Simulation summary

According to r2SCAN, Fe$_{3}$Co$_{2}$Si$_{5}$ in P2$_{1}$2$_{1}$2$_{1}$, no. 19 has an energy of formation of -0.4 eV per atom.
According to r²SCAN+rVV10, Sn$_{3}$(BO$_{3}$)$_{4}$ in R$\bar{3}$, no. 148 has a calculated band gap of 2.1 eV.
At the PBEsol level, Y6PtCu23Zn6 in P3m1 shows a net moment of 0.0 μB per atom.
At the r2SCAN level, CrBi2SiO8 in P2_1/m shows a calculated band gap of 2.1 eV.
Experimentally, TaSe2 (P-3m1) has a density of 8.569 g/cm³ (1T). According to r²SCAN+rVV10, 1T-TaSe$_{2}$ in P$\bar{3}$m1, no. 164 has a density of 8.48 g/cm³, a cohesive energy of 5.49 eV/atom and a states at Fermi level of 0.53 per eV per atom.
At the r2SCAN level, Pt3Al in Pm-3m shows a net moment of 0.0 μB per atom.
According to r2SCAN, Ti$_{2}$FeCo$_{3}$Ge$_{2}$(2 2 1) in Pn$\bar{3}$m, no. 224 has a surface energy of 2.4 J/m².
According to r2SCAN, Magnéli phase V$_{8}$O$_{15}$ has a shear modulus of 96 GPa and a Young's modulus of 249 GPa.
At the r2SCAN level, Ca$_{4}$Sc$_{7}$ZrO$_{16}$(0 1 0) in Pmc2$_{1}$, no. 26 shows a surface energy of 1.0 J/m².
At the r²SCAN+rVV10 level, K$_{2}$(NO$_{2}$)Br in Pbca, no. 61 shows an energy of formation of -1.3 eV per atom.
At the r2SCAN level, Y$_{3}$N$_{2}$F$_{3}$ in R$\bar{3}$m, no. 166 shows a density of 5.14 g/cm³, an energy above competing phases of 162 meV/atom and a cohesive energy of 6.12 eV/atom.
According to r2SCAN, the (10-10) surface of Sc3AlN2 in P63/mmc has a surface energy of 1.4 J/m².
According to PBEsol, Mn$_{4}$ScN$_{5}$(0 1 1) in Immm, no. 71 has a work function of 4.6 eV.
According to r²SCAN+U ΔSCF, scaled to measurement, Rb$_{4}$BaCaH$_{8}$ in Pmna, no. 53 (remark: in a strongly distorted host) has an estimated energy of Ce³⁺'s lowest 4f-5d absorption of 2.23 eV.
At the r2SCAN level, Ta2CsS4 in Pmmn shows a volume of 25 Å³ per atom.
At the r2SCAN level, Gd$_{2}$Th$_{2}$UO$_{10}$ in C2/m, no. 12 shows an energy of a vacancy of O in a face of 2.95 eV.
Experiment gives NaTaO3 (orthorhombic perovskite, Pnma) a formation enthalpy of -1378 kJ/mol, or -2.856 eV/atom (powder, 298 K, oxide melt solution calorimetry with thermochemical cycle). According to r2SCAN, NaTaO$_{3}$ in R$\bar{3}$c, no. 167 has an energy of formation of -2.9 eV per atom.
According to r2SCAN, Fe$_{6}$GeTe$_{3}$ in P6$_{3}$/m, no. 176 has a volume of 19 Å³ per atom.
According to r2SCAN, Ti$_{5}$Ag$_{4}$ in I4/mmm, no. 139 has an energy of formation of 0.0 eV per atom.
At the r²SCAN+rVV10 level, RbSi$_{5}$P$_{3}$ in Pmmn, no. 59 shows a net moment of 0.0 μB per atom.
According to r2SCAN, Cr$_{4}$ZrN$_{5}$(10$\bar{1}$4) in R$\bar{3}$m, no. 166 has a surface energy of 2.2 J/m².
At the r²SCAN+rVV10 level, MnIn$_{23}$As$_{8}$Se$_{23}$Br in Cm, no. 8 shows a shear modulus of 16 GPa.
According to r2SCAN, Nd$_{3}$SmPa$_{4}$O$_{16}$ in P$\bar{4}$m2, no. 115 (remark: 4f moments left out) has a net moment of 0.0 μB per atom.
According to r2SCAN, the (103) surface of BeRh2O4 in Pnma has a surface energy of 1.7 J/m².